Calculated properties

With r²SCAN, we obtain for BaSr2V2O8 (R3m) an average electron effective mass of 2.19 m_0. Calculations on TaNi (P4/nmm) with r²SCAN yield an average volume per atom of 14.3 Å^3/atom. Calculations on Mo(Fe) (next to 4 Fe and 8 Ni) in Fe5Pt2PdNi2 (P4mm) (Mo doping level: 20%) with r²SCAN yield a mean density of states in a window of roughly ±0.4 eV centred on EF of 0.695 states/eV per atom, a spin polarization ratio near the Fermi energy of -42.68 %, a net μ_spin per cell of 14.79 μB and a highest spin magnetic moment among all atomic sites of 3.202 μB. With r²SCAN, we obtain for Hg(Zn) (site 4 of 4) in MgZn2O3 (Pm) (1 in every 16 substituted) a unit-cell edge length a of 5.587 angstrom, a cell length b of 3.251 angstrom, a lattice constant c of 7.929 angstrom, an average nearest-neighbor distance at the 4-coordinate dopant site of 2.230 angstrom and a relative change in mean atomic volume of 1.711 %. With HISS, we obtain for O substituting for N (site 3 of 5) in Hf3Zr3CN5 (Pmm2) (1 in 10) a mean density of states in a window of roughly ±0.4 eV centred on EF of 0.224 states/eV per atom. Calculations on Ti2RuB2 (P4/mbm) with r²SCAN+rVV10 yield a calculated bandgap energy of 0.00 eV. Calculations on neutral V(Ta) (site 1 of 2) in LaAlTa2O8 (Cm) (cell size N_atoms = 24) with PBEsol yield an average nearest-neighbor outward relaxation at the defect site of -0.079 angstrom and a maximum atomic displacement in the host lattice of 1.207 angstrom. Calculations on Ca3WN3 (P6_3/m) with LDA yield a mean density of states in a window of roughly ±0.4 eV centred on EF of 0.532 states/eV per atom. Calculations on the Ti2Nb2CN3(110) surface (P4mm) (6.5-Å-thick slab) with r²SCAN+rVV10 yield a work function φ of 3.01 eV. Calculations on CaIrSn3 (I4mm) with PBEsol yield a mean density of states in a window of roughly ±0.2 eV centred on EF of 0.364 states/eV per atom, a shear modulus (VRH average) of 15.32 GPa, an isotropic Young's modulus in the Voigt–Reuss–Hill (VRH) scheme of 43.15 GPa, an elastic stiffness c11 of 112.8 GPa, an elastic stiffness c12 of 46.26 GPa and an elastic stiffness c13 of 69.02 GPa. With r²SCAN, we obtain for La4Fe4Si5Ge3 (Cm) a mean density of states in a window of roughly ±0.4 eV centred on EF of 0.523 states/eV per atom and an excess enthalpy over a mechanical mixture of P21/m LaFeSi2 and P21/m LaFeGe2 of -14.09 meV per atom. Calculations on a thin film exposing the (0001) face of Sc3Zr (with a thickness of about 8 Å) with HSE06 yield a work function φ of 3.93 eV. With LDA, we obtain for neutral V(Mg) in Ca2MgZn3 (P6_3/mmc) (36-atom host supercell, chemical potentials taken from the elemental phases) (remark: doubtful: it includes the strain energy of another functional's geometry) a formation enthalpy of 1.44 eV. With LDA, we obtain for the (100) surface of Ag2ZnSiO4 (I-4) (12.4 Å film) an EA of 5.85 eV. With r²SCAN, we obtain for the CsCu2Cl2I(100) surface (P2_1/m) (7.1-Å-thick slab) a surface energy γ of 0.15 J m-2. With PBEsol, we obtain for Sc4AsP2Se (P4/mmm) a bulk modulus B of 100 GPa. Calculations on the Ta7Mo(100) surface (I4/mmm) (9.2-Å-thick slab) with r²SCAN+rVV10 (remark: doubtful) yield a mean density of states in a window of roughly ±0.2 eV centred on EF of 1.057 states/eV per atom. With DSH, we obtain for Te(S) (site 2 of 3) in HfSn2S3Se3 (P3m1) (1 in every 12 substituted) a calculated largest energy gap near the Fermi level of 1.450 eV and a calculated HOMO-LUMO gap of 1.450 eV. Calculations on the MgPb4S4Se(100) surface (C2/m) (11.8-Å-thick slab) with PBEsol yield a calculated direct gap Eg,dir of 1.135 eV. With SevenNet-0 (machine-learned potential), we obtain for Zn2Sn2As2PSb (P1) an excess enthalpy over a mechanical mixture of C2 Zn2Sn2As3Sb and C2 Zn2Sn2P3Sb of -3.515 meV per atom. Calculations on neutral V(Hf) in MgHf2Ga9 (P4/mmm) (cell size N_atoms = 24) with PBEsol yield an average nearest-neighbor outward relaxation at the defect site of -0.083 angstrom and a maximum atomic displacement in the host lattice of 0.127 angstrom. Calculations on neutral V(Zr) (3-fold site) in Zr5S2 (P-1) (cell size N_atoms = 28) with HSE06 yield a mean density of states in a window of roughly ±0.4 eV centred on EF of 0.550 states/eV per atom. With LAK, we obtain for Lu substituting for Te (3-fold site) in GeAs2Te4 (R-3m) (1 in 16) a calculated HOMO-LUMO gap of 0.000 eV. Calculations on Sc2Ga3Al3N8 (Pm) with TASK yield a calculated largest energy gap near the Fermi level of 3.979 eV and a calculated HOMO-LUMO gap of 3.979 eV. With BEEF-vdW, we obtain for the Cu3Zn(10-10) surface (P6_3/mmc) (8.8-Å-thick slab) (remark: doubtful: it includes the strain energy of another functional's geometry) a surface energy γ of 1.13 J m-2. Calculations on BiVO4 (C2) with HSE06 yield a calculated bandgap energy of 4.27 eV. Calculations on neutral V(Pb) in InPb2I5 (Fmmm) (32-atom host supercell, chemical potentials taken from the elemental phases) with LDA yield a formation enthalpy of 2.70 eV. In experiments on BaZrO3 (Pm-3m), the Young's modulus is 243 GPa and the Poisson's ratio is 0.31. In experiments on BaZrO3 (cubic perovskite, Pm-3m), the shear modulus is 103 GPa. Calculations on BaZrO3 (I4/mcm) with rigid-ion Morse (force field) (remark: doubtful) yield a shear modulus (VRH average) of 104.3 GPa, an isotropic Young's modulus in the Voigt–Reuss–Hill (VRH) scheme of 262.3 GPa, an elastic stiffness c11 of 375.9 GPa, an elastic stiffness c12 of 82.82 GPa, an elastic stiffness c44 of 82.81 GPa and an isotropic Poisson ratio (VRH) of 0.258. Calculations on neutral Al(Fe) (14-fold site) in Fe10GaAl5 (C2) (cell size N_atoms = 32) with SOGGA11 yield a mean density of states in a window of roughly ±0.4 eV centred on EF of 0.896 states/eV per atom, a spin polarization ratio near the Fermi energy of -28.27 %, a net μ_spin per cell of 32.44 μB and a highest spin magnetic moment among all atomic sites of 2.236 μB. Calculations on the Fr2Zn2Te3(010) surface (C2/m) (4.5-Å-thick slab) with mBEEF (remark: doubtful: the cells may differ in a second way, such as a distortion that only some of them made, so their differences needn't come from the stated change) yield an ionization energy of 4.64 eV. Calculations on Fe substituting for Cu in CoPtPdCu (P4mm) (1 in 8) with r²SCAN+rVV10 (remark: doubtful: it includes the strain energy of another functional's geometry) yield a substitutional energy of -0.26 eV. Calculations on the KHO(010) surface (P2_1/c) (7.9-Å-thick slab) with GW (G₀W₀@r²SCAN) (remark: doubtful) yield a calculated bandgap energy of 5.78 eV.